DFT results

Q: What does DFT-LDA give for a SiO₂(100) slab (I4₁/amd) (7.0 Å film)?
A: The IP is 7.42 eV.
As measured, SiO2 (amorphous) has an ionisation energy of 9.4 eV.

Q: What does DFT (PBE) give for Zn substituting for Cu (site 1 of 2) in 4H-Cu (P63/mmc) (25% Zn)?
A: The lattice parameter along the a axis is 2.616 Å, the length of lattice vector c is 8.473 Å and the average distance from the dopant site to its 12 nearest neighbors is 2.627 Å.

Q: What does DFT-LDA give for an InBAs₂(112̄0) slab (R3m) (7.6 Å film)?
A: The IP is 4.96 eV.

Task: estimate the DFT (PBEsol) result for a LaMnSi₂(001) slab (Cmcm) (6.0 Å film).
Answer: total magnetic moment per atom 0.61 Bohr magnetons per atom

Q: What does DFT-LDA give for the (110) surface of TiNbSi4 (F222) (6.3 Å film)?
A: The calculated bandgap energy is 0.00 eV.

Task: estimate the PET-OMAD-S (machine-learned potential) result for a TaWC(112̄0) slab (P3m1) (9.2 Å film).
Answer: surface energy per unit area 3.61 J/m2

Task: estimate the PET-OMAD-S (machine-learned potential) result for the (0001) surface of beta-Si3N4 (P63/m) (5.8 Å film).
Answer: surface energy per unit area 2.75 J/m2
When Si3N4 (phase not stated) is measured, the mean surface energy is 1.8 J/m² (clean powder surface).

Task: estimate the PBE+D3 result for a Zn₂AsBr(112̄0) slab (R3m) (6.1 Å film) (remark: doubtful: it includes the strain energy of another functional's geometry).
Answer: surface energy per unit area 0.40 J/m2

Q: What does DFT-LDA give for a 2D sheet of BiTeI (P3m1) (2 layers) (remark: doubtful)?
A: The electron affinity (EA) is 4.79 eV.

Q: What does PBE+rVV10L give for a sheet of In3Al2GaSe6?
A: The electron effective mass is 0.19 m_0.

Task: estimate the optB86b-vdW result for the (100) surface of TiAg (P4/nmm) (5.7 Å film).
Answer: electronic DOS in a window of about ±0.2 eV centered on the Fermi energy 1.098 states/eV per atom

Q: What does DFT (PBE) give for a VN(112̄0) slab (P6₃mc) (7.4 Å film)?
A: The WF is 3.97 eV.
Experimentally, VN (Fm-3m) has a work function of 2.75 eV (thermionic emission).

Q: What does DFT (PBEsol) give for an arsenic-for-germanium substitution (site 2 of 6) in ordered Ge₀.₇₅Si₀.₂₅ (P3m1) (16.7% As)?
A: The lattice parameter along the a axis is 4.034 Å, the length of lattice vector c is 12.78 Å, the average distance from the dopant site to its 4 nearest neighbors is 2.472 Å and the volume change per atom is 1.619 %.

Task: estimate the r2SCAN meta-GGA result for an Ag₂F(112̄0) slab (P3̄m1) (7.2 Å film).
Answer: electronic DOS in a window of about ±0.2 eV centered on the Fermi energy 0.130 states/eV per atom

Q: What does DFT (PBEsol) give for a lead-for-indium substitution in InGaAsBi (R3m) (1 in 7)?
A: The ΔE_sub is 0.87 eV.

Q: What does DFT (PBE) give for Ta₂C (Fd3̄m)?
A: The atomic volume is 14.0 A^3/atom.
When Ta2C (P-3m1) is measured, the volume is 13.77 Å³/atom (293 K, diffraction).